Formula	Space group	System	Theory	Remark	Result	measured
orthorhombic copper(II) selenide	-	(001) biaxial strain, ε = +1.6%	PET-OMAD-S (machine-learned potential)	-	E(ε) − E(0) 5.455 meV/atom; mean in-plane stress σ∥ (positive = tensile) 2.780 GPa	-
tetragonal GeSi5N8	No. 82	(110) biaxial strain, ε = +3%	PET-OMAD-S+D3(BJ) (machine-learned potential)	-	volume per atom 10 Å^3/atom	-
h-boron nitride	No. 194	-3% strain along [11-20], no Poisson relaxation	rev-vdW-DF2	-	me* 0.53 m0	-
tetragonal TiVO4	No. 119	(001) biaxial strain, ε = -0.75%	LDA	-	electronic density of states near the Fermi level (within about 0.2 eV) 0.515 states/eV per atom; spin polarization near EF 81.92 %; largest on-site spin moment 0.762 Bohr magnetons; E(ε) − E(0) 1.263 meV/atom; mean in-plane stress σ∥ (positive = tensile) -2.313 GPa	-
MnZn7O8	P3m1	-	r2SCAN	-	net magnetic moment μ 0.3 μB per atom	-
MgPb3	Pm-3m	-	r2SCAN	doubtful	electronic density of states near the Fermi level (within about 0.2 eV) 0.303 states/eV per atom	-
hexagonal MoN (molybdenum mononitride)	No. 186	-	PBE	-	volume per atom 12 Å^3/atom	-
orthorhombic SrRuO3 (SRO)	No. 62	-3% uniaxial deformation along [001]	PBEsol	-	volume per atom 12 Å^3/atom	unstrained SrRuO3 (Pnma): volume = 12.08 Å³/atom (diffraction)
rhombohedral LiLa2FeO6	No. 148	-	HSE06	-	net magnetic moment μ 0.3 μB per atom	-
trigonal MgGe2TiTe5	No. 156	-	rev-vdW-DF2	-	lattice constant a 4.073 angstrom; unit-cell edge length c 17.28 angstrom; density 5.720 g cm⁻³; mean NN distance 2.811 angstrom; d_min(Ge–first shell) 2.827 angstrom; longest Ge–neighbour distance in the first coordination sphere 3.184 angstrom	-
tetragonal MnFeNi2	No. 123	-	PBE	-	enthalpy of formation 0.0 eV per atom	-
orthorhombic W4Ag3	No. 42	-	r2SCAN+rVV10	-	electronic density of states near the Fermi level (within about 0.2 eV) 0.568 states/eV per atom	-
B2 cobalt monosilicide	-	-	LDA	-	electronic density of states near the Fermi level (within about 0.2 eV) 0.993 states/eV per atom; mean Fermi speed 2.669 10⁵ m/s; spin polarization near EF -33.97 %; largest on-site spin moment 0.258 Bohr magnetons	-
rhombohedral ScYO3	No. 161	-2.25% uniaxial deformation along [0001]	PBEsol	-	hole effective mass (harmonic mean over directions) 1.303 m0; E(ε) − E(0) 3.101 meV/atom; σ (uniaxial, tension positive) -3.322 GPa	-
rhombohedral In2S3 (indium sulfide)	No. 166	(0001) biaxial strain, ε = +1.5%	r2SCAN+rVV10	without LO-TO splitting	highest phonon wavenumber at q = 0 (without LO–TO splitting) 287 cm-1	unstrained In2S3 (tetragonal defect spinel, I41/amd): highest zone-centre phonon = 367 cm⁻¹ (Raman scattering)
cubic perovskite strontium zirconate	-	p = 5 GPa, initial space group Pmmm	SCAN	-	calculated Eg^dir 4.298 eV	-
orthorhombic V2MnB2	No. 58	-	PBE	-	enthalpy of formation -0.7 eV per atom	-
BaSrZr2O6	Amm2	+2.4% biaxial strain in the (100) plane, other dimensions held	rigid-ion Morse (force field)	doubtful	E(ε) − E(0) 22.12 meV/atom; mean in-plane stress σ∥ (positive = tensile) 9.383 GPa	-
monoclinic In5AlP6	No. 8	-1.5% uniaxial deformation along [001]	r2SCAN	-	hole effective mass (harmonic mean over directions) 0.225 m0; E(ε) − E(0) 1.126 meV/atom; σ (uniaxial, tension positive) -0.944 GPa	-
BiSbSe2Te	-	sheet	PBEsol	-	electron affinity (EA) 4.9 eV	-
Hf2TiN3	P-3m1	+1.5% biaxial strain in the (0001) plane	PBE	-	electronic density of states near the Fermi level (within about 0.2 eV) 0.356 states/eV per atom; E(ε) − E(0) 6.691 meV/atom; mean in-plane stress σ∥ (positive = tensile) 6.762 GPa	-
SnOS	P3m1	-	vdW-DF	-	calculated band-gap energy 0.3 eV	-
cubic Ge2ZrTiO6	No. 225	-	PBE	-	lowest optical phonon frequency at Γ (imaginary shown as negative) -249.2 cm-1; average high-frequency dielectric constant 9.010; direction-averaged n(0) 3.002; Δn (ne − no) 0.000	-
hexagonal CoPd	No. 187	-1.2% uniaxial deformation along [11-20]	PET-OMat-S (machine-learned potential)	-	E(ε) − E(0) 1.329 meV/atom; σ (uniaxial, tension positive) -2.641 GPa	-
InGaAs2	Aem2	-1.5% uniaxial strain along [001], other dimensions held	PBE0	-	calculated band-gap energy 1.5 eV	unstrained Ga0.5In0.5As (alloy, F-43m): band gap = 0.81 eV
Co3Nb4O12F2	R-3m	-	PBE+U	-	largest on-site spin moment 2.790 Bohr magnetons	-
monoclinic Ga6P2As3Sb	No. 8	-	PBEsol	-	volume per atom 23 Å^3/atom	-
orthorhombic HfZr2TiN4	No. 69	-	PET-MAD-S 1.6 (machine-learned potential)	-	volume per atom 11 Å^3/atom	-
MnMoB2	I-4m2	-	MACE-MPA-0 (machine-learned potential)	-	volume per atom 9 Å^3/atom	-
cubic Al3GaAs4	No. 215	(111) biaxial strain, ε = -2.25%	r2SCAN	-	E(ε) − E(0) 13.19 meV/atom; mean in-plane stress σ∥ (positive = tensile) -4.189 GPa	-
cubic Laves phase yttrium dialuminide	-	(001) biaxial strain, ε = +0.5%	PBEsol	-	volume per atom 20 Å^3/atom	-
VMn2Sn	Fm-3m	-	PET-OMat-S (machine-learned potential)	-	volume per atom 14 Å^3/atom	-